| Compound | Symmetry | System | Functional | Remark | Result | measured |
|---|---|---|---|---|---|---|
| Co3PdNi3 | I4mm | - | MACE-MPA-0 (machine-learned potential) | - | cell volume per atom 11.7 Å3/atom | - |
| 211 MAX phase Ta2AlC | - | (10-10) surface plane, 10.6 Å thick | DFT-PBEsol | - | DOS within ~0.2 eV of E_F 0.475 states/eV per atom | - |
| Au4C6Se3S3 | P1 | - | DFT-HSE06 | - | calculated E_gap 0.55 eV | - |
| Ti2Co | - | thin (001)-oriented layer, roughly 10 Å in thickness, a {100} face of the cubic parent, outermost titanium substituted with vanadium | WC | doubtful | work function Φ 4.34 eV | - |
| KAuCdSe2 | P-1 | neutral gold self-interstitial, 30 atoms per supercell | DFT-r2SCAN | - | calculated largest gap near E_F 1.612 eV; calculated E_gap (HOMO-LUMO) 0.000 eV | - |
| Co4NiSi5 | P4/m | - | DFT-HSE06 | - | DOS within ~0.4 eV of E_F 0.273 states/eV per atom; spin polarization around the Fermi energy -41.84 %; highest spin moment of any atom 0.828 Bohr magnetons | - |
| ZrPd5Ga | P4/mmm | neutral palladium-on-gallium antisite, 28 atoms per supercell | DFT-r2SCAN | - | mean radial shift ⟨Δr⟩ of the defect's first neighbours (negative if inward) 0.061 angstrom; maximum displacement of a host atom from its unrelaxed position 0.062 angstrom | - |
| Si2GeSn | Fmm2 | (110) surface plane, 13.0 Å layer with hydrogen surface passivation | DFT (LDA) | - | electron affinity (EA) 3.78 eV | - |
| Pb7STe6 | C2/m | neutral Pb vacancy (site 3 of 4), 42-atom cell, from the pure elements | DFT-r2SCAN | - | defect formation energy 2.23 eV | - |
| Sc4SbS2 | P21/m | neutral vacant antimony site, 28 atoms per supercell | DFT-PBEsol | doubtful: it relaxed to a cell whose proportions differ from the given one's by over 8% | DOS within ~0.4 eV of E_F 0.673 states/eV per atom | - |
| Ta2Co3Al3 | P-4m2 | - | DFT-HSE06 | - | DOS within ~0.4 eV of E_F 0.278 states/eV per atom; spin polarization around the Fermi energy -14.18 %; highest spin moment of any atom 2.279 Bohr magnetons | - |
| VCr7 | I4/mmm | - | DFT-r2SCAN | - | cell volume per atom 11.5 Å3/atom | - |
| nickel(II) selenide | P42/mnm | (101) surface plane, 9.3 Å thick | DFT (LDA) | - | DOS within ~0.2 eV of E_F 0.866 states/eV per atom | - |
| H2Ti6O13 | C2/m | neutral vacant titanium site (site 2 of 3), pure-element reservoirs, 42-atom supercell | r2SCAN+D3(BJ) | doubtful: it includes the strain energy of another functional's geometry | defect formation energy 15.81 eV | - |
| Cu3V2O8 | P21/c | Li substituting for Cu (site 2 of 2), 1 in 6 | DFT-HSE06 | not the ground state; doubtful | calculated largest gap near E_F 1.342 eV | undoped Cu3V2O8 (phase not stated): band gap 2.0 eV (indirect) |
| Ta5WC6 | C2/m | - | DFT-PBEsol | - | bulk modulus K 351 GPa | - |
| TlSbP2S6 | P21 | bromine on the sulfur site (site 4 of 6), sublattice concentration 1/24 | DFT (LDA) | doubtful: it includes the strain energy of another functional's geometry | ΔE_sub 0.62 eV | - |
| SnSi3 | Imm2 | (010) surface plane, 13.2 Å layer with hydrogen surface passivation | DFT-HSE06 | - | slab thickness between the outermost non-H nuclei 10.88 angstrom; minimum pair distance r_min (H atoms omitted) 2.360 angstrom | - |
| magnesium metagermanate | Cm | - | MACE-MPA-0 (machine-learned potential) | - | bulk modulus K 108 GPa | MgGeO3 (R-3): bulk modulus 180 GPa (single crystal, high-pressure single-crystal X-ray diffraction) |
| Co2AgCu | R3m | (11-20) surface plane, 7.8 Å thick | DFT-PBEsol | - | net magnetic moment μ 0.85 μB/atom | - |
| RbCl2 | I4/mmm | neutral argon at an interstitial site, 30 atoms per supercell | DD-RSH-CAM | - | calculated largest gap near E_F 5.192 eV; calculated E_gap (HOMO-LUMO) 5.192 eV | - |
| In2PBi | I-42d | antimony on the bismuth site, sublattice concentration 1/8 | DFT-PBEsol | - | ΔE_sub -0.28 eV | - |
| BaSrMgH6 | P3m1 | - | DFT-PBEsol | - | electron band mass 0.40 mₑ | - |
| MgZn4S4Te | R3m | (11-20) surface, 3.9 Å film | OFR2 | - | ionization energy 5.96 eV | - |
| Na2Al2SSe3 | C2 | antimony on the sulfur site, sublattice concentration 1/6 | DFT-PBEsol | - | net μ_spin per cell 1 Bohr magnetons; highest spin moment of any atom 0.325 Bohr magnetons | - |
| Ga3AsSb2 | Pmm2 | neutral vacant gallium site (site 3 of 4), pure-element reservoirs, 24-atom supercell | r2SCAN+rVV10 | doubtful | defect formation energy 2.66 eV | - |
| BaTlSb | P63mc | (11-20) surface plane, 9.7 Å thick | DFT-HSE06 | - | calculated min. direct gap 1.223 eV | - |
| ZrFe10Si2 | C2/m | neutral nitrogen at an interstitial site, 26 atoms per supercell | DFT-r2SCAN | - | DOS within ~0.4 eV of E_F 0.540 states/eV per atom; spin polarization around the Fermi energy -15.44 %; net μ_spin per cell 46.72 Bohr magnetons; highest spin moment of any atom 2.829 Bohr magnetons | - |
| Ti5In | Amm2 | (010) surface, 8.8 Å film | DFT-PBEsol | - | DOS within ~0.2 eV of E_F 1.452 states/eV per atom | - |
| CrIr4 | I4/m | - | MACE-MPA-0 (machine-learned potential) | - | Hill-averaged shear modulus G_H 206.3 GPa; VRH-averaged elastic modulus E 520.1 GPa; C11 616.9 GPa; C12 220.8 GPa; C13 252.9 GPa; C33 572.3 GPa | - |
| FeCoPdNi | P4mm | neutral vacant palladium site, pure-element reservoirs, 32-atom supercell | PET-OMat-S (machine-learned potential) | - | defect formation energy 1.44 eV | - |
| ScIn7N8 | C2/m | neutral lithium at an interstitial site, pure-element reservoirs, 32-atom supercell | DFT-r2SCAN | - | defect formation energy 2.67 eV | - |